1. HfMoS₂Te₂ (space group P3̄m1): rVV10 formation enthalpy -0.58 eV atom⁻¹
2. Mo2CSi (space group Pmn21): r2SCAN electron-phonon interaction constant lambda 0.967, electronic mean free path at T = 300 K 1.980 nm
3. NaCl (table salt) (space group P4₂/mnm): MS1 cell volume per atom 30.7 Å³ per atom [expt.: NaCl (Fm-3m): volume = 21.99 Å³/atom (293 K, diffraction)]
4. AlGa₄Sb₂As₃ (space group Cm): BLYP (remark: doubtful: it includes the strain energy of another functional's geometry) energy relative to the composition-weighted average of Al₅Sb₂As₃ and Ga₅Sb₂As₃ in their Cm forms -2.424 meV/atom
5. NiAs-type SnCu (space group P63/mmc), +2% biaxial strain in the (0001) plane, other dimensions held: r2SCAN (remark: without LO-TO splitting) maximum zone-center phonon frequency (no LO-TO splitting) 222 cm-1
6. Na2YBiO4 (space group P2/m), at 7.5 GPa: r²SCAN+D3(BJ)-ATM low-frequency dielectric constant 30.6
7. 1T-tantalum(IV) sulfide: r²SCAN+D3(BJ) cell volume per atom 19.3 Å³ per atom [expt.: TaS2 (Fmm2): volume = 35.06 Å³/atom (diffraction)]
8. Ag₂HgSiS₄ (space group Pmn2₁): PBEsol mh* (harmonic average over directions) 0.798 m_e, arithmetic mean of the Voigt and Reuss shear moduli 17.65 GPa, E_VRH 48.61 GPa, Hill-averaged Poisson ratio 0.377, vL (polycrystal) 4.033 km/s